First-principles data

compound & space group & case & theory & remark & result & observed \\
\hline
BSe & Fmm2, orthorhombic & - & HSE06 & - & theoretical E_g^dir 4.019 eV & - \\
Be₄Zn₄S₇Se & P3m1, trigonal & - & HSE06 & - & theoretical E_g^dir 4.117 eV & - \\
InGa₃N₄ & R3m, rhombohedral & - & HSE06 & - & theoretical E_g^dir 1.724 eV & InGa3N4 (alloy, P63mc): band gap 2.55 eV (film, 105 nm, 295 K, optical transmission) \\
ZnGeO₃ ilmenite & - & - & HSE06 & - & theoretical E_g^dir 4.614 eV & - \\
anti-B-sesquioxide-type Mg₃N₂ & - & - & HSEsol & - & theoretical E_g^dir 2.777 eV & Mg3N2 (anti-bixbyite, Ia-3): band gap 2.8 eV \\
MgIn2ZrN4 & I-42m & - & r2SCAN & - & theoretical E_g^dir 2.304 eV & - \\
Al₂GeS & I4̄2d, tetragonal & (110) biaxial strain, ε_∥ = -1.5%, ε_⊥ = 0 & PBE0+SOC & - & theoretical E_g^dir 2.684 eV; strain-induced change in total energy 5.387 meV atom⁻¹; mean in-plane stress σ_∥ (positive = tensile) -2.703 GPa & - \\
K₂LuAlO₄ & P2/m, monoclinic & - & r2SCAN & - & theoretical E_g^dir 3.778 eV & - \\
BaSr₃Te₄ & Cmmm, orthorhombic & - & HSE06 & - & theoretical E_g^dir 2.425 eV & - \\
Pb₂CdS₂Se & I4/mmm, tetragonal & - & HSE06 & - & theoretical E_g^dir 1.497 eV & - \\
MgZn₄Se₂Te₃ & R3m, rhombohedral & - & HISS & - & theoretical E_g^dir 1.966 eV; hole effective mass m_h* harmonically averaged over directions 0.323 m0 & - \\
CN & Pnnm & +0.8% biaxial strain in the (010) plane & EV93 & - & theoretical E_g^dir 4.427 eV & - \\
2H-CuAlO₂ & P6₃/mmc, hexagonal & (101̄0) biaxial strain, ε = +1.6% & optB88-vdW & - & theoretical E_g^dir 2.477 eV & - \\
AlB₂N₃ & Cm, monoclinic & - & PBE0 & - & theoretical E_g^dir 5.354 eV & - \\
Ca₄Al₃GaAs₄O₄ & P1, triclinic & - & DD-r2SCANH+SOC & - & theoretical E_g^dir 3.371 eV & - \\
Sr₂CuInO₃S & P4/nmm, tetragonal & (001) biaxial strain, ε = +1.6% & DSH & - & theoretical E_g^dir 2.946 eV & unstrained Sr2CuInO3S (P4/nmm): band gap 2.29 eV (powder, diffuse reflectance) \\
NaIn₃P₂Te₂ & P4̄m2, tetragonal & - & HSE06 & - & theoretical E_g^dir 1.235 eV & - \\
CaMgSe₂ & Cmcm, orthorhombic & - & HSE06 & - & theoretical E_g^dir 3.112 eV & - \\
ScNbO₄ & C2/c, monoclinic & - & vdW-DF2 & - & theoretical E_g^dir 3.405 eV & ScNbO4 (monoclinic wolframite-type, P2/c): band gap 4.8 eV (powder, UV-vis diffuse reflectance) \\
CsKLi₂S₂ & P4mm, tetragonal & in the CsKLi₂Se₂ lattice & PBEsol & - & theoretical E_g^dir 2.399 eV & - \\
Cd₂SeTe & R3m, rhombohedral & +2% [0001] uniaxial strain, lateral dimensions fixed & PBEsol & doubtful: the gap is so narrow that the bands may be crossed or inverted & theoretical E_g^dir 0.035 eV & - \\
In₂S₂Se & Imm2, orthorhombic & - & LDA & doubtful: the gap is so narrow that the bands may be crossed or inverted & theoretical E_g^dir 0.120 eV & - \\
Nb₄Rh₄Ga₂BiSb & I4̄, tetragonal & - & r2SCAN & - & theoretical E_g^dir 0.592 eV & - \\
Ba₂GaVO₆ & Fm3̄m, cubic & - & HSE06 & - & theoretical E_g^dir 2.906 eV & - \\
LiMgN & Pnma & - & WC & - & theoretical E_g^dir 2.344 eV & LiMgN (alloy, Fm-3m): band gap 3.3 eV \\
Rb₂PdF₂Br₂ & Pmm2, orthorhombic & in the Rb₂PdF₂Cl₂ lattice & DD-RSH-CAM & - & theoretical E_g^dir 5.116 eV & - \\
CaZn3SeTe3 & R3m & at 6 GPa & HSE06 & - & theoretical E_g^dir 2.636 eV & - \\
CdCl2 & P3m1 & - & HSE06+D3(BJ) & - & theoretical E_g^dir 5.058 eV & CdCl2 (R-3m): band gap 6.4 eV (single crystal, near-normal-incidence reflectance) \\
Ba₄Se₃Te & Pmmm, orthorhombic & - & optB88-vdW & - & theoretical E_g^dir 1.760 eV & - \\
RbLi₂BiBr₃Cl₃ & P1, triclinic & - & HSE06 & - & theoretical E_g^dir 4.565 eV & - \\
CaSnO₃ & R3̄, rhombohedral & - & DD-RSH-CAM & - & theoretical E_g^dir 6.672 eV & - \\
Li₄SSe & P4/mmm, tetragonal & - & MS2 & - & theoretical E_g^dir 3.553 eV & - \\